{"formula": "IrPtRhTi", "sg": "Pmmm, orthorhombic", "xc": "DFT-HSE06", "remark": "without LO-TO splitting", "highest zone-center phonon [cm⁻¹]": 237}
{"formula": "LuNaO6Sb2", "sg": "R3, rhombohedral", "xc": "SevenNet-l3i5 (machine-learned potential)", "remark": "without LO-TO splitting", "highest zone-center phonon [cm⁻¹]": 638}
{"formula": "wurtzite AsGa", "xc": "DFT-r2SCAN", "remark": "without LO-TO splitting", "highest zone-center phonon [cm⁻¹]": 266, "lab value": "AsGa (P63mc): highest zone-centre phonon 267 cm⁻¹ (nanostructure, Raman scattering at room temperature)"}
{"formula": "Br6Li2RbSb", "sg": "R-3, rhombohedral", "case": "+1.6% (0001) biaxial strain, out-of-plane dimension fixed", "xc": "vdW-DF-cx", "remark": "without LO-TO splitting", "highest zone-center phonon [cm⁻¹]": 292}
{"formula": "VIrGe", "sg": "F-43m", "xc": "DFT-PBEsol", "remark": "without LO-TO splitting", "highest zone-center phonon [cm⁻¹]": 235}
{"formula": "Na2S4SnSr", "sg": "I-42m, tetragonal", "xc": "SevenNet-0+D3(BJ) (machine-learned potential)", "remark": "without LO-TO splitting", "highest zone-center phonon [cm⁻¹]": 324}
{"formula": "AlCa2O6Sb", "sg": "C2/m, monoclinic", "xc": "SevenNet-0+D3(BJ) (machine-learned potential)", "remark": "without LO-TO splitting", "highest zone-center phonon [cm⁻¹]": 783}
{"formula": "Ni2YZn4", "sg": "I4/mmm, tetragonal", "xc": "SevenNet-l3i5 (machine-learned potential)", "remark": "without LO-TO splitting", "highest zone-center phonon [cm⁻¹]": 233}
{"formula": "NiPdSc2", "sg": "P4/mmm, tetragonal", "xc": "DFT-HSE06", "remark": "doubtful: differences from other cells or methods may come from unequal k-meshes, smearings or other settings; without LO-TO splitting", "highest zone-center phonon [cm⁻¹]": 275}
{"formula": "InGa2Al3As6", "sg": "P3m1", "case": "+4.5% biaxial strain in the (0001) plane", "xc": "DFT-r2SCAN", "remark": "without LO-TO splitting", "highest zone-center phonon [cm⁻¹]": 367}
{"formula": "BiGaO3", "sg": "Pcca, orthorhombic", "case": "+1.2% uniaxial deformation along [001]", "xc": "DFT-r2SCAN", "remark": "without LO-TO splitting", "highest zone-center phonon [cm⁻¹]": 738}
{"formula": "Ba3SrGe2S8", "sg": "Pm", "case": "on the lattice of Ba3SrGe2Se8", "xc": "DFT-PBEsol", "remark": "without LO-TO splitting", "highest zone-center phonon [cm⁻¹]": 384}